Computed values

* orthorhombic Rb2S3 (space group #36): r2SCAN+rVV10 average phonon frequency of the Rb atoms 76 cm^-1, average phonon frequency of the S atoms 208 cm^-1
* rhombohedral CaTi(BO3)2 (space group #148), evaluated at temperature T = 600 K: r2SCAN meta-GGA cubic anharmonic force as a percentage of the harmonic force at classical thermal displacements 19, 100 × τ_4ph⁻¹/τ_total⁻¹ for heat-carrying modes 10, coherences' conductivity κ_C as a percentage of total lattice thermal conductivity 14
* tetragonal CaV4O9 (space group #85), evaluated at temperature T = 600 K: r2SCAN+U 50% thermal conductivity accumulation frequency 68 cm^-1, 90% thermal conductivity accumulation frequency 344 cm^-1
* monoclinic Mg3Zr2TiN6 (space group #12), CB electrons: r2SCAN + SOC (remark: The undoped crystal's own electrons and holes change the coefficient by 10 μV/K or more up to 10¹⁸ per cm³ at 900 K, and the second set's often at heavier doping and lower temperature too. Those values hang on the gap, and on giving electrons and holes the same relaxation time. r2SCAN usually makes a gap too narrow. HSE06 gives these bands a gap of 1.72 eV) Seebeck coefficient α for a doping density of 1e+18/cm³ at 600 K -604 uV/K, Seebeck coefficient α for a doping density of 1e+19/cm³ at 600 K -407 uV/K, Seebeck coefficient α for a doping density of 1e+20/cm³ at 600 K -220 uV/K, Seebeck coefficient α for a doping density of 1e+21/cm³ at 600 K -74 uV/K
* orthorhombic CsSmSiS4 (space group #19): r2SCAN+rVV10 and r2SCAN (remark: signs depend on the cell's orientation) piezoelectric strain coefficient d14 -0.5 pC/N, piezoelectric strain coefficient d25 2.2 pC/N, piezoelectric strain coefficient d36 -2.2 pC/N
* tetragonal TbBi2O4Br (space group #123), evaluated at temperature T = 600 K: r2SCAN meta-GGA phononic part of the thermal conductivity 3.3 W/mK, isotopically pure κ_ph 3.3 W/mK, lattice thermal conductivity at a crystallite size of 100 nm 2.7 W/mK, phonon thermal diffusivity D_ph 1.4 mm²/s, volumetric specific heat at constant volume 2.27 MJ/(m³ K), heat-capacity-weighted anharmonic phonon linewidth as a percentage of frequency 6.3
* hexagonal YPd2Al (space group #194): r2SCAN meta-GGA T_c using a Morel–Anderson pseudopotential μ* of 0.10 0.47 K, T_c using a Morel–Anderson pseudopotential μ* of 0.16 0.00 K
* orthorhombic CaAl2SiN4 (space group #31), evaluated at temperature T = 600 K: r2SCAN meta-GGA median mean free path of heat carriers 61 nm, median group velocity of heat-carrying phonons 5.0 km s⁻¹, median lifetime of heat-carrying phonons 9.7 ps
* tetragonal MgGa2GeN4 (space group #121), CB electrons: HSE06 + SOC Seebeck coefficient α for a doping density of 1e+18/cm³ at 900 K -445 uV/K, Seebeck coefficient α for a doping density of 1e+19/cm³ at 900 K -252 uV/K, Seebeck coefficient α for a doping density of 1e+20/cm³ at 900 K -95 uV/K
* FeB (space group Cmcm): r2SCAN meta-GGA root-mean-square displacement of Fe along one axis at 0 K 0.036 Å, root-mean-square displacement of B along one axis at 0 K 0.054 Å
* cubic Ca6PtO8 (space group #225), evaluated at temperature T = 600 K: r2SCAN meta-GGA cubic anharmonic force as a percentage of the harmonic force at classical thermal displacements 25, 100 × τ_4ph⁻¹/τ_total⁻¹ for heat-carrying modes 8, coherences' conductivity κ_C as a percentage of total lattice thermal conductivity 10
* theta-CuAl2: r2SCAN meta-GGA ω_max 333 cm^-1, phonon band center 211 cm^-1, Debye temperature θ_D from the average phonon frequency 405 K, largest frequency gap in the phonon band structure 0 cm^-1, zero-point energy 39.2 meV per atom, specific heat at constant volume at 298 K 0.580 J/g·K [measured: Debye temperature = 402 K (single crystal, from elastic constants, pulse-echo-overlap elastic constants at 4.2 K)]
* cubic ordered AlSb0.75As0.25 (space group #215), CB electrons: HSE06 + SOC Seebeck coefficient α for a doping density of 1e+18/cm³ at 900 K -515 uV/K, Seebeck coefficient α for a doping density of 1e+19/cm³ at 900 K -329 uV/K, Seebeck coefficient α for a doping density of 1e+20/cm³ at 900 K -193 uV/K
* cubic PbTe2 (space group #205), evaluated at temperature T = 300 K: r2SCAN+rVV10 median mean free path of heat carriers 1.7 nm, median group velocity of heat-carrying phonons 0.99 km s⁻¹, median lifetime of heat-carrying phonons 1.6 ps
* ZrTiF6 (space group R-3m): r2SCAN+U and HSE06 frequency ω of the strongest infrared-active mode 508 cm^-1, integrated intensity of the strongest infrared absorption band 1763 km/mol, total infrared intensity 3065 km/mol, highest longitudinal-optic (LO) polar mode frequency 629 cm^-1
* monoclinic ordered AuSe0.5S0.5 (space group #8): HSE06 + SOC Seebeck coefficient at zero doping and 300 K with 1/τ(E) ∝ DOS(E) -571 uV/K, Seebeck coefficient at zero doping and 600 K with 1/τ(E) ∝ DOS(E) -343 uV/K, Seebeck coefficient at zero doping and 900 K with 1/τ(E) ∝ DOS(E) -260 uV/K
* orthorhombic BaSi (space group #63): r2SCAN meta-GGA a-axis plasma energy 1.3 eV, b-axis plasma energy 1.1 eV, plasma frequency ω_p along c 2.4 eV
* hardystonite (Ca2ZnSi2O7): r2SCAN meta-GGA k²_max (thickness-shear mode) 0.7 %, maximum e_31,f of a clamped film 0.20 C/m2, maximum piezoelectric energy-harvesting figure of merit (FOM) 0.4 GPa
* Al2SiSe (space group I-42d), at 300 K: r2SCAN meta-GGA phonon frequency below which 50% of the heat is carried for a grain size of 100 nm 85 cm^-1, phonon frequency below which 90% of the heat is carried for a grain size of 100 nm 153 cm^-1
* orthorhombic HfMnSi (space group #62): r2SCAN meta-GGA (remark: may be too low, without LO-TO splitting) ω_max 400 cm^-1
* orthorhombic MoO3 (space group #63): r2SCAN+rVV10 % change in a per 1% change in cell volume 0.04, Δb/b (%) per 1% ΔV/V 0.96, Δc/c (%) per 1% ΔV/V 0.00
* cubic GdAs (space group #225): GGA-PBEsol electronic mean free path λ at T = 300 K weighted by contribution to the current 24 nm, absolute spin polarisation of the current 0.0 %
* Zn2VIO7 (space group Pc): r2SCAN meta-GGA (remark: signs depend on the cell's orientation) r51^el -0.18 pm/V, r42^el -0.83 pm/V, r23^el -0.75 pm/V, r33^el -0.07 pm/V, r31^el -0.33 pm/V, r21^el 0.29 pm/V
* rhombohedral Mg2HfSnO6 (space group #146): r2SCAN meta-GGA (remark: signs depend on the cell's orientation) electrooptic constant r33 3.14 pm/V, electrooptic constant r13 -1.90 pm/V, electrooptic constant r22 -1.04 pm/V, electrooptic constant r11 0.39 pm/V, electrooptic constant r41 0.28 pm/V, electrooptic constant r51 0.01 pm/V